Computed values

We ran r²SCAN+D4 on B1 baria (-1.2% biaxial strain in the (001) plane) and found that its cell volume per atom is 20.8 Å3/atom.
We ran DFT-PBEsol on monoclinic Cd3HgSTe3 (Pm) and found that its cell volume per atom is 31.7 Å3/atom.
When monoclinic BiIn2SbTe6 (Cm) is calculated with rVV10, the cell volume per atom is 33.9 Å3/atom.
When Ta2WVS8 (Pmm2) is calculated with HSE06+D3(BJ), the cell volume per atom is 17.6 Å3/atom.
When YHBrI (P63mc) (at 3 GPa) is calculated with SCAN+rVV10, the cell volume per atom is 22.4 Å3/atom.
When tetragonal ZrGa2Al3 (P-4m2) is calculated with DFT-HSE06, the cell volume per atom is 18.2 Å3/atom.
We ran DFT-r2SCAN on CaMgSe2 (R-3m) and found that its cell volume per atom is 23.2 Å3/atom.
We ran DFT-PBEsol on trigonal RbNaTeCl6 (P312) (-3.6% uniaxial strain along [1-100]) and found that its cell volume per atom is 32.9 Å3/atom.
When cubic rhenium(VI) oxide is calculated with MS-B86bl, the cell volume per atom is 13.5 Å3/atom. Measurements on it find a volume of 13.02 Å³/atom (diffraction).
We ran DFT-PBEsol on TiB (Cmcm) and found that its cell volume per atom is 10.4 Å3/atom. Measurements on TiB (Pnma) find a volume of 10.67 Å³/atom (diffraction).
We ran DFT-PBEsol on RbH2SI (Pmma) and found that its cell volume per atom is 31.2 Å3/atom.
We ran PET-OMAD-S (machine-learned potential) on CaIrO3-type magnesium metagermanate and found that its cell volume per atom is 9.2 Å3/atom. Experimentally, MgGeO3 (C2/c) has a volume of 10.88 Å³/atom (293 K, diffraction).
We ran SG4 on orthorhombic LaNi3Cu2 (Cmmm) and found that its cell volume per atom is 14.2 Å3/atom.
When Ga3AlN2As2 (Pmm2) is calculated with DFT-PBEsol, the cell volume per atom is 16.2 Å3/atom.
When orthorhombic VIr is calculated with PET-OMat-S (machine-learned potential), the cell volume per atom is 13.8 Å3/atom. When it is measured, the volume is 13.67 Å³/atom (diffraction).
When orthorhombic HfZrAu2Al2 (Amm2) is calculated with DFT-PBEsol (remark: doubtful: it relaxed to a cell whose proportions differ from the given one's by over 8%), the cell volume per atom is 18.1 Å3/atom.
When MgZnS2 (P-4m2) (+1% biaxial strain in the (001) plane) is calculated with OFR2, the cell volume per atom is 20.9 Å3/atom.
We ran DFT-HSE06 on Ta4WCr (P4/mmm) and found that its cell volume per atom is 16.6 Å3/atom.
We ran r²SCAN+D3(BJ) on monoclinic Bi3SbSe6 (Pm) and found that its cell volume per atom is 28.6 Å3/atom.
When Mn2C (I4/mcm) is calculated with DFT-HSE06 (remark: doubtful: it relaxed to a cell whose proportions differ from the given one's by over 8%), the cell volume per atom is 10.9 Å3/atom.
When GaAlP2 (P3m1) (+2% uniaxial strain along [11-20]) is calculated with MACE-MPA-0 (machine-learned potential), the cell volume per atom is 21.1 Å3/atom.
When cubic Sc6Al2O (Fm-3m) is calculated with rSCAN, the cell volume per atom is 19.1 Å3/atom.
When Ca3SeC3 (P-6m2) (-0.75% uniaxial strain along [0001]) is calculated with B3LYP, the cell volume per atom is 19.4 Å3/atom.
We ran PBEsol+D3(BJ) on hexagonal LaFBr2 (P63/mmc) (-1.5% uniaxial strain along [11-20]) (remark: doubtful: it relaxed to a cell whose proportions differ from the given one's by over 8%) and found that its cell volume per atom is 24.2 Å3/atom.
When rhombohedral zinc silicon diarsenide (R3m) (+2% biaxial strain in the (11-20) plane) is calculated with PET-MAD-S 1.6 (machine-learned potential), the cell volume per atom is 22.4 Å3/atom.
We ran MACE-MPA-0 (machine-learned potential) on orthorhombic La2In3GaAl4 (Amm2) and found that its cell volume per atom is 23.6 Å3/atom.
We ran SevenNet-0+D3(BJ) (machine-learned potential) on trigonal BiTeF (P3m1) (-0.8% uniaxial strain along [11-20]) (remark: doubtful: it relaxed to a cell whose proportions differ from the given one's by over 8%) and found that its cell volume per atom is 24.5 Å3/atom.
We ran DFT-PBEsol on hexagonal lithium zinc arsenide (P63mc) and found that its cell volume per atom is 16.3 Å3/atom.
We ran DFT-PBEsol on InAl7N5AsP2 (Pm) and found that its cell volume per atom is 14.4 Å3/atom.
When hcp gold (started as hcp) is calculated with EAM (force field), the cell volume per atom is 16.8 Å3/atom. Experimentally, it has a volume of 17.77 Å³/atom (diffraction).
We ran MACE-MPA-0 (machine-learned potential) on SnPd2Cu (Fm-3m) and found that its cell volume per atom is 15.8 Å3/atom.
When monoclinic Si2GeSn (Cm) (-1% uniaxial strain along [010]) is calculated with DFT-r2SCAN, the cell volume per atom is 24.9 Å3/atom.